DFT results

O'3-sodium nickel oxide (space group C2/m), (100)-oriented surface, 10.1 Å film | DFT (PBEsol) | average DOS within approximately ±0.2 eV of the Fermi level: 0.239 states/eV per atom | largest local spin magnetic moment μ_spin: 0.691 μB
Ti₂HfCN₂ (space group Imm2), neutral vacancy on the nitrogen sublattice (V_N) (site 2 of 2), 30-atom cell | DFT (PBEsol) | average DOS within approximately ±0.4 eV of the Fermi level: 0.335 states/eV per atom
Cd2Al4Se3S5 (space group Cm) | DFT-LDA | average nearest-neighbor distance around S (CN = 4): 2.439 Å | average nearest-neighbor distance around Se (CN = 4): 2.527 Å
rock-salt rubidium fluoride (space group Fm-3m), neutral vacancy on the fluorine sublattice (V_F), 32-atom cell | DFT (PBEsol) | net spin magnetic moment per cell: 0.996 μB | largest local spin magnetic moment μ_spin: 0.018 μB
tin (space group P6₃/mmc) | DFT (PBEsol) | cell length a: 4.616 Å | lattice constant c: 15.10 Å
Ta2O5 (space group Cmmm), (010) surface, 13.0 Å film | HSE03 | ionization potential: 6.47 eV
Cu3Ni5 (space group I4/mmm) | DFT (PBE) | cell length a: 5.013 Å | lattice constant c: 7.154 Å
HfTiS4 (space group Pc) | DFT (PBEsol) (remark: doubtful: it includes the strain energy of another functional's geometry) | formation energy from the elements: -1.33 eV/atom
3R-gallium selenide | rev-vdW-DF2 | theoretical band-gap energy: 0.62 eV [experiment: band gap 2.0 eV]
rhombohedral bismuth telluride, sheet, 1 layer | DFT-LDA | CBM depth below vacuum: 4.72 eV [experiment: Bi2Te3 (R-3m): electron affinity 5.2 eV]
ZrTi₃Mo₄Si₈ (space group C2), neutral titanium on the molybdenum site (Ti_Mo) (next to 6 Si), 32-atom cell | DFT (PBEsol) | average DOS within approximately ±0.4 eV of the Fermi level: 0.641 states/eV per atom
Al₄As₂PSb (space group Pm) | DFT (PBEsol) | hole conductivity effective mass (directional harmonic mean): 0.240 mₑ | ΔH_mix relative to Al₄As₃Sb (Amm2) and Al₄P₃Sb (Amm2): 2.361 meV atom⁻¹
D1a WNi₄, (001)-oriented surface, 7.1 Å film | DFT (PBE) | E_surf: 2.68 J/m2
SnSi₃S₈ (space group C2) | DFT (PBE) | average nearest-neighbor distance around Sn (CN = 4): 2.440 Å | average nearest-neighbor distance around Si (CN = 4): 2.157 Å
3C-aluminum nitride | revTPSS | theoretical band-gap energy: 3.22 eV [experiment: band gap 5.34 eV (zinc blende, indirect)]
Ga2Al3P3As2 (space group Imm2), (100) surface, 4.0 Å film | DFT (PBE) | CBM depth below vacuum: 3.65 eV